TiZrHfN3 [C2]; DFT-PBEsol; volume: 11 Å³ per atom
PbSnAu2Cu2O4 [C2]; DFT-PBEsol (remark: doubtful); static dielectric constant: 19
Zn2HgCd3Te6 [P3m1], under an applied pressure of 1.5 GPa; AM05; calculated band gap: 0.3 eV
SnS2 [Fd-3m]; DFT (LDA); calculated band gap: 1.1 eV [experimental value: SnS2 (P-3m1): band gap 2.21 eV (single crystal, grown by chemical vapor transport)]
W3Hf3Ge2Si [P-62m], fixed Ti3W3Ge2Si cell; SCAN; density of states within about 0.2 eV of the Fermi level: 0.793 states/eV per atom
Zn5Ni [R32]; SevenNet-l3i5 (machine-learned potential); volume: 14 Å³ per atom
Nb2Cu4TlKS8 [Pm]; DFT-r2SCAN (remark: without LO-TO splitting); highest zone-center phonon frequency: 445 cm⁻¹
GaZn2AgTe4 [I-42m]; DFT-PBEsol (remark: without LO-TO splitting); highest zone-center phonon frequency: 205 cm⁻¹
Ni2LuYSb2 [P-4m2], (1+1) SL; DFT (LDA); volume: 19 Å³ per atom
Ga2Sc2BN5 [Imm2], on the lattice of Ga2Al2BN5; DFT-HSE06; calculated smallest direct gap: 3.344 eV
Zr2LuN3 [P-3m1]; vdW-DF-cx+U+SOC; density of states within about 0.2 eV of the Fermi level: 0.257 states/eV per atom
Al3CuRu2 [Cmmm]; DFT-r2SCAN; volume: 13 Å³ per atom
MnVSi2 [F-43m]; DFT (LDA); volume: 12 Å³ per atom
ordered Si0.5Sn0.5 [Imm2], -4.5% uniaxial strain parallel to [001]; DFT-r2SCAN; energy relative to the unstrained cell: 13.62 meV/atom; uniaxial stress, positive in tension: -3.310 GPa
Rb2PoCl6 [Fm-3m]; PET-MAD-S 1.6 (machine-learned potential) (remark: without LO-TO splitting); highest zone-center phonon frequency: 310 cm⁻¹
HfTi4C4 [I4/m]; DFT-HSE06; volume: 12 Å³ per atom
K2PtTe2 [Cmc21]; DFT-PBEsol; bulk modulus: 24 GPa
PbSnMg2S2Se2 [Cm], -2% uniaxial strain parallel to [001]; DFT-r2SCAN; lowest optical phonon at the zone centre (negative if imaginary): 34.25 cm⁻¹; mean electronic relative permittivity: 9.146; long-wavelength refractive index (mean over directions): 3.024
InB3Sb2As2 [Amm2], (001) biaxial strain, ε∥ = -4.5%, ε⊥ = 0; r2SCAN+D3(BJ)-ATM; calculated band gap: 0.0 eV
Na2CsSbSe4 [I-42m]; DFT-PBEsol; elastic constant C33: 20.34 GPa; elastic constant C44: 5.59 GPa; Poisson's ratio (Hill average): 0.326; longitudinal speed of sound in a polycrystal: 2.658 km/s; transverse speed of sound in a polycrystal: 1.350 km/s; elastic Debye temperature: 140.6 K
BaCaIn2Al2Te8 [P422]; DFT-PBEsol; calculated smallest direct gap: 0.871 eV
Zr2CN4 [P-3m1]; DFT-HSE06; calculated band gap: 3.0 eV
Cu3Rh [I4/mmm]; DFT-r2SCAN; volume: 12 Å³ per atom
NbTi2CN2 [Amm2]; DFT (LDA); density of states within about 0.2 eV of the Fermi level: 0.706 states/eV per atom
ZnCd2Mg3Te6 [P3m1]; LMBJ; mean electron effective mass: 0.21 electron masses
YNaO2 [P63/mmc], +1% uniaxial strain parallel to [11-20]; DFT-r2SCAN (remark: without LO-TO splitting); highest zone-center phonon frequency: 530 cm⁻¹
Pb2AcAgSe4 [I4/mmm]; r2SCAN+SOC; volume: 29 Å³ per atom
Hf2ZrTiN4 [Pmm2]; optB86b-vdW (remark: doubtful: it includes the strain energy of another functional's geometry); formation energy: -2.0 eV per atom
Li2GeF6 [P-31m], fixed Li2SnF6 cell; DFT-r2SCAN (remark: doubtful: two programs disagree under PBEsol); lowest optical phonon at the zone centre (negative if imaginary): 73.49 cm⁻¹
ZnAu2Ba2 [Immm], fixed Ba2Rh2Zn cell; HSE03; density of states within about 0.2 eV of the Fermi level: 0.473 states/eV per atom
1T-HfSe2 [P-3m1], +2% uniaxial strain along [0001], other dimensions held; sX-LDA; calculated smallest direct gap: 1.782 eV [experimental value: unstrained HfSe2 (1T, P-3m1): smallest direct gap 2.02 eV (reflectivity)]
In2AgLiSe4 [I-4]; HSE12s; elastic constant C33: 54.02 GPa; elastic constant C44: 22.70 GPa; highest zone-centre vibration of the computed cell: 315.3 cm⁻¹; Poisson's ratio (Hill average): 0.328; longitudinal speed of sound in a polycrystal: 3.475 km/s; transverse speed of sound in a polycrystal: 1.759 km/s